{"compound": "Ti₃Bi", "space_group": "Pm-3n, cubic", "method": "r²SCAN+rVV10", "DOS near EF (about ±0.2 eV) [states/eV per atom]": 1.696}
{"compound": "CsBrF₂", "space_group": "R-3m, rhombohedral", "method": "PBEsol", "hole effective mass (harmonic mean over directions) [mₑ]": 2.371, "polycrystalline shear modulus in the Voigt-Reuss-Hill approximation [GPa]": 7.59, "modulus of elasticity (Hill average) [GPa]": 19.89, "stiffness matrix element C11 [GPa]": 22.30, "stiffness matrix element C12 [GPa]": 11.51}
{"compound": "In4Al3Sb4As3", "space_group": "R3m", "method": "PBEsol", "E_f [eV/atom]": -0.14}
{"compound": "Zn₂CdSe₃", "space_group": "I2₁2₁2₁, orthorhombic", "method": "PBEsol", "ZnSe–CdSe mixing energy (P6222 endmembers as reference) [meV per atom]": 12.63}
{"compound": "Ga₅P₄Sb", "space_group": "Imm2, orthorhombic", "method": "PET-MAD-S 1.6 (machine-learned potential)", "volume [A^3/atom]": 21.7}
{"compound": "GaAsO₄", "space_group": "Cmmm, orthorhombic", "method": "LDA", "remark": "without LO-TO splitting", "highest-frequency Γ mode without LO–TO splitting [1/cm]": 803}
{"compound": "Ti2RuSi2", "space_group": "Immm", "method": "PET-OMat-S (machine-learned potential)", "remark": "without LO-TO splitting", "highest-frequency Γ mode without LO–TO splitting [1/cm]": 495}
{"compound": "Ru₅GeSi₄", "space_group": "P4/mmm, tetragonal", "method": "PET-MAD-S 1.6 (machine-learned potential)", "bulk elastic modulus [GPa]": 222}
{"compound": "TiN", "space_group": "R3m, rhombohedral", "experiment": "TiN (Fm-3m): plasma energy 7 eV", "method": "PBEsol", "DOS near EF (about ±0.2 eV) [states/eV per atom]": 0.198, "mean Fermi speed [10⁵ m/s]": 2.798, "direction-averaged Drude plasma frequency [eV]": 1.942, "ab-plane unscreened plasma frequency [eV]": 2.063, "bare c-axis plasma frequency ωp,c [eV]": 1.674, "ρ0λ averaged over transport directions [10⁻¹⁶ Ω m²]": 37.29}
{"compound": "GeSe₂", "space_group": "P4₁2₁2, tetragonal", "method": "r2SCAN", "lowest zone-center optical phonon frequency (negative if imaginary) [1/cm]": 32.54}
{"compound": "TaNbCuAl₃", "space_group": "R3m, rhombohedral", "system": "uniaxial strain ε = -2% along [1-100]", "method": "r2SCAN", "energy difference ΔE with respect to the unstrained lattice [meV per atom]": 5.929, "σ (uniaxial, tension positive) [GPa]": -6.413}
{"compound": "LuNa2GaS4", "space_group": "I-4", "method": "PBEsol", "volume [A^3/atom]": 25.4}
{"compound": "tetragonal BaO2", "space_group": "I4/mmm", "system": "-0.75% uniaxial strain along [001]", "experiment": "unstrained BaO2 (I4/mmm): volume 16.33 Å³/atom (diffraction)", "method": "r²SCAN+D3(BJ)-ATM", "volume [A^3/atom]": 16.4}
{"compound": "Pb₃GeSSe₃", "space_group": "Cm, monoclinic", "method": "HSE06", "E_f [eV/atom]": -0.47}
{"compound": "WHfMoO₆", "space_group": "P1, triclinic", "method": "PBEsol", "remark": "not the ground state; doubtful", "largest atomic spin magnetic moment [Bohr magnetons]": 0.538}
{"compound": "Al₄P₃As", "space_group": "P-4m2, tetragonal", "system": "uniaxial strain ε = -0.8% along [100]", "method": "r2SCAN", "lowest zone-center optical phonon frequency (negative if imaginary) [1/cm]": 102.5, "directionally averaged lattice thermal conductivity κL at 300 K [W/m·K]": 54.82, "basal-plane (⊥ c) lattice thermal conductivity at T = 300 K [W/m·K]": 62.30, "lattice thermal conductivity in the c direction at 300 K [W/m·K]": 39.87, "mean κ_lat of the monoisotopic crystal at T = 300 K [W/m·K]": 54.82}
{"compound": "B2 RhAl", "space_group": "Pm-3m", "system": "+2% uniaxial strain along [110], other dimensions held", "method": "r2SCAN", "remark": "without LO-TO splitting", "highest-frequency Γ mode without LO–TO splitting [1/cm]": 291}
{"compound": "Ir₂Rh", "space_group": "Immm, orthorhombic", "method": "LDA", "volume [A^3/atom]": 13.6}
{"compound": "Sc₂InAlN₄", "space_group": "R3m, rhombohedral", "method": "MACE-MPA-0 (machine-learned potential)", "volume [A^3/atom]": 11.2}
{"compound": "Hf₃ZrN₄", "space_group": "Cmmm, orthorhombic", "method": "r2SCAN", "DOS near EF (about ±0.2 eV) [states/eV per atom]": 0.307}
{"compound": "Ba2Au", "space_group": "Fm-3m", "method": "SevenNet-0 (machine-learned potential)", "remark": "without LO-TO splitting", "highest-frequency Γ mode without LO–TO splitting [1/cm]": 67}
{"compound": "CdRuPdIn", "space_group": "F-43m, cubic", "method": "HISS+SOC", "lowest zone-center optical phonon frequency (negative if imaginary) [1/cm]": 158.0}
{"compound": "ZrTaSi₂", "space_group": "Pmc2₁, orthorhombic", "method": "PBEsol", "E_f [eV/atom]": -0.74}
{"compound": "ThCr2Si2-type BaRh₂As₂", "space_group": "I4/mmm, tetragonal", "method": "optB86b-vdW", "E_f [eV/atom]": -0.82}